Calculated properties

Crystal; Symmetry; Method; Result; experimental value
monoclinic OsPS; #14; r2SCAN; calculated direct band gap 1.84 eV; -
monoclinic KMn₄AsSe₃; #6; HSE06; "calculated direct band gap 1.60 eV; mass density 3.63 g/cm³"; -
orthorhombic LaCu(CN₂)S; #63; HSEsol; "calculated direct band gap 2.04 eV; mass density 4.02 g/cm³"; -
cubic TlNbF₃; #221; HSE06; calculated direct band gap 0.59 eV; -
RbAlO2; Fd-3m; HSE06; "calculated direct band gap 5.07 eV; mass density 3.70 g/cm³; E_hull (compound itself excluded from the hull) 19 meV/atom"; -
vacancy-ordered double perovskite Cs2PtCl6; Fm-3m; HSE06; calculated direct band gap 3.31 eV; optical gap = 2.16 eV (powder)
rhombohedral Sr₂SbI; #166; HSE06; calculated direct band gap 2.05 eV; -
orthorhombic Ca₃PN; #62; r²SCAN+rVV10; calculated direct band gap 1.51 eV; -